At the PET-MAD-S 1.6 (machine-learned potential) level, AlInBaF6 [P312] shows a lowest optical phonon frequency at Γ (imaginary shown as negative) of 39.14 cm-1.

According to r2SCAN+D3(BJ), Sb2Se5 [C2/m] has a D(E) averaged from about 0.2 eV below to about 0.2 eV above EF of 0.043 states/eV per atom.

According to DFT-r2SCAN, InRuCa [Pnma] has a heat of formation of -0.10 eV atom⁻¹.

According to BEEF-vdW, RuO4 [C2/c] ((001) plane strained biaxially by -1%) (remark: doubtful) has a harmonic average of the effective mass of holes over crystal directions of 5.385 m0.

According to DFT-r2SCAN, CdLi4N2 [C2/m] ((0001) plane strained biaxially by +2.4%) has a maximum distance from Li to its first-shell neighbors of 2.533 Å and a strain component in the direction normal to (0001) of -0.716 %.

According to PET-OMat-S (machine-learned potential), Cd4S3Se [Pmm2] (remark: doubtful: it includes the strain energy of another functional's geometry) has a heat of formation of -0.39 eV atom⁻¹.

According to DD-RSH-CAM, SiAs2O7 [P63/m] has a calculated band gap of 7.73 eV.

According to DFT-PBEsol, W5Mo7 [P2/m] has a calculated band gap of 0.00 eV.

According to LDA (VWN), Zr4O4TeS3 [I4mm] has an electron effective mass of 0.39 m0.

According to DFT-HSE06, Zr3W2 [I4/mmm] (-1.6% uniaxial strain along [001]) has a calculated band gap of 0.00 eV.

According to DFT (LDA), C3H3N7O3 [P-1] (remark: doubtful) has a harmonic average of the effective mass of holes over crystal directions of 4.044 m0.

At the evGW0@r2SCAN level, rock-salt YN (under biaxial strain of -1.5% in the (111) plane, other dimensions fixed) shows a calculated band gap of 0.79 eV. Experimentally, unstrained YN (Fm-3m) has a band gap of 1.5 eV.

At the DFT-PBEsol level, Cu2Pt9Fe [P4/mmm] shows a D(E) averaged from about 0.4 eV below to about 0.4 eV above EF of 0.898 states/eV per atom, a near-EF spin polarization of -12.12 % and a maximum atom-resolved spin moment of 3.131 Bohr magnetons.

According to DFT-PBEsol, ordered Hf0.4Ti0.6N [I4/mmm] has a D(E) averaged from about 0.2 eV below to about 0.2 eV above EF of 0.381 states/eV per atom.

At the rMS-RPBEl level, ordered Sc3Mg0.5Zn0.5O [Fm-3m] shows a calculated band gap of 0.00 eV.

At the EAM (force field) level, PdAu2Co [P4/mmm] shows an average volume per atom of 14.9 Å3/atom.

According to r2SCAN+SOC, Y4Hf3 [I4/mmm] (+3% biaxial strain in the (001) plane) (remark: doubtful: the average over energy may be far from the value at the Fermi level itself, and can even change the other way) has a D(E) averaged from about 0.2 eV below to about 0.2 eV above EF of 1.553 states/eV per atom.

According to DFT-PBEsol, CuAu-ordered CuGaS2 [P-4m2] has an average volume per atom of 18.6 Å3/atom. Experimentally, CuGaS2 (I-42d) has a volume of 18.72 Å³/atom (diffraction).

According to DFT-PBEsol, Fe13Ge3 [Pm-3m] (uniaxial strain ε = +0.75% along [110]) has an average volume per atom of 11.2 Å3/atom.

According to DFT-HSE06, InGa4N5 [Cm] (at 3 GPa) has a calculated band gap of 2.31 eV. In the lab, InGa4N5 (alloy, P63mc) shows a band gap of 2.58 eV (film, 51 nm, band-edge photoluminescence peak).

According to DFT-r2SCAN, ordered Sc0.6Ga0.4N [I-4m2] has an average volume per atom of 13.3 Å3/atom.

At the DFT-r2SCAN level, ordered HgSn0.5Si0.5P2 [Aem2] shows an average volume per atom of 23.4 Å3/atom.

At the PET-OMat-S (machine-learned potential) level, MgCdZnSe3 [P63mc] shows an average volume per atom of 26.8 Å3/atom.

According to DFT-r2SCAN, Al2Rh3Mo [P4/mmm] (uniaxial strain ε = -0.75% along [001]) has a strain averaged over the two transverse directions of 0.225 %.